Computed values

As measured, ZnSiAs2 (I-42d) has a = 5.61, c = 10.88 Å.
Task: estimate the LDA result for chalcopyrite zinc silicon arsenide in I-42d.
Answer: unit-cell edge length a 5.531 Å and c lattice constant 10.833 Å

As measured, TaMn2 (P63/mmc) has a = 4.86, c = 7.94 Å (MgZn2 type (C14)).
Q: What does PBEsol give for TaMn2 in P63/mmc?
A: The unit-cell edge length a is 4.749 Å.

Experimentally, PbTe (Fm-3m) has a = 6.462 Å (298 K).
Q: What does optB88-vdW give for rock-salt PbTe in Fm-3m?
A: The unit-cell edge length a is 6.555 Å.

In the lab, LaSe (Fm-3m) shows a = 6.067 Å (NaCl type (B1), powder, synchrotron x-ray diffraction).
Q: What does BEEF-vdW give for rock-salt lanthanum monoselenide?
A: The unit-cell edge length a is 6.139 Å.

In experiments on K2Se (Fm-3m), a = 7.692 Å (antifluorite).
Q: What does revPBE+D3 give for antifluorite K2Se in Fm-3m?
A: The unit-cell edge length a is 7.630 Å.

As measured, KOH (P21/c) has a = 5.947 Å (77 K, neutron powder diffraction, on the paper's own axes).
Q: What does r2SCAN+D3 give for KOH (potassium hydroxide) in P2₁/c?
A: The unit-cell edge length a is 5.540 Å, the length of lattice vector b is 3.941 Å, the c lattice constant is 7.777 Å and the beta is 110.83 deg.

In experiments on CrOCl (Pmmn), a = 3.179 Å (on the paper's own axes).
Task: estimate the r²SCAN result for CrOCl (chromium(III) oxychloride) in Pmmn.
Answer: unit-cell edge length a 3.195 Å and c lattice constant 8.052 Å

In the lab, Li2IrO3 (C2/m) shows a = 5.17, b = 8.937, c = 5.123 Å (powder XRD, on the paper's own axes).
Q: What does PBE0 give for alpha-lithium iridate?
A: The unit-cell edge length a is 5.177 Å, the length of lattice vector b is 8.805 Å, the c lattice constant is 5.113 Å and the beta is 110.24 deg.